Calculated properties

[r²SCAN] AgMnF5 [C2/c]: net spin moment = 0.4 μ_B/atom
[r²SCAN] rock-salt CdS [Fm-3m]: shear modulus of elasticity = 39 GPa, tensile modulus = 100 GPa [experiment: CdS (P63mc): Young's modulus 42 GPa; CdS (hexagonal, P63mc): shear modulus 15 GPa (293 K, polycrystal average from single-crystal data)]
[r²SCAN] (021)-oriented Sr8MnHf7N16 surface [C2/m]: surface formation energy = 1.4 J/m^2
[r²SCAN] NbSiO4 [I4_1/amd], interstitial carbon atom (remark: with one O atom pushed out of its site): volume change on inserting one C atom = 1.2 Å^3
[a hybrid's calculation of manganese's light (HSE06 ΔSCF on r2SCAN+U's structure, scaled to measurement)] Ca2Mg(BO3)2 [C2/m]: luminescence energy of divalent manganese = 1.812 eV
[r²SCAN] Hf2TiO6 [P4_2/mnm]: r2SCAN electronic dielectric constant = 5.13
[r²SCAN] (010)-oriented Ca3Cu4 surface [Immm]: surface formation energy = 0.5 J/m^2
[HSE] NdNiSb [F-43m] (remark: 4f levels left out): calculated lowest direct bandgap = 1.55 eV, calculated band gap with SOC = 0.51 eV
[r²SCAN] K2Te5 [C2/m]: calculated bandgap = 0.4 eV
[the study of a defect in DD-RSH-CAM (with r2SCAN's lattice and size correction)] Ba3SrNb2O9 [P6_3/m], strontium interstitial: depth of the defect donor level below the conduction band edge (DD-RSH-CAM functional) = 2.35 eV
[r2SCAN+rVV10] 2H-TaSe2 [P6_3/mmc], ISPIN = 1: density = 8.50 g/cm^3, E_coh = 5.51 eV atom⁻¹, electronic density of states at the Fermi level N(E_F) = 0.806 per eV per atom [experiment: TaSe2 (2H, P63/mmc): density 8.669 g/cm³]
[r²SCAN] CaB4 [P4/mbm]: bulk modulus K = 149 GPa
[r2SCAN+rVV10] ordered Ga4Sn0.5Ge0.5Sb2Te [P-42m], neutral gallium vacancy, Ga-rich conditions: E_f = 1.7 eV
[r2SCAN+rVV10] Y4CdS2 [Cmcm]: net spin moment = 0.0 μ_B/atom
[PET-MAD, on structures that it relaxed and DFT didn't] (110)-oriented Ta3Ge surface [P4_2/n] (remark: on (110), next to Ta): energy barrier for H2(ads) dissociation from a machine learning force field (MLFF), with structures optimised by the same model = 0.07 eV, transition-state energy for H2 dissociation (MLIP energies and geometries) = -0.34 eV, MLIP energy of adjacent coadsorbed H2 fragments (MLIP-relaxed structures) = -1.74 eV
[HSE] NaAlP2S6 [Fdd2]: calculated bandgap = 3.7 eV
[r²SCAN] Fe7PtSe16 [R-3], (21-31) surface: surface formation energy = 0.6 J/m^2
[r²SCAN] CrNbO4 [I4_1md], neutral oxygen vacancy, O-rich conditions: E_f = 5.5 eV
[HSE] In6WO12 [R-3]: calculated bandgap = 3.7 eV
[r²SCAN] Ba2BiGa11O20 [Cm]: bulk modulus K = 99 GPa
[r²SCAN] Ag2PdF5 [C2/c]: volume per atom = 14 Å3/atom
[r²SCAN] (311)-oriented CaHfIr2 surface [Fm-3m]: surface formation energy = 1.7 J/m^2
[r2SCAN+U, scaled to measurement] colquiriite-type LiCaGaF6: Mn²⁺ emission energy (r2SCAN+U) = 2.38 eV
[DD-r2SCANH with spin-orbit coupling] ordered BaHf0.5Ti0.5O3 [P4mm]: calculated bandgap = 4.8 eV [experiment: BaHf0.5Ti0.5O3 (alloy, amorphous): optical gap 4.6 eV (film, spectroscopic ellipsometry)]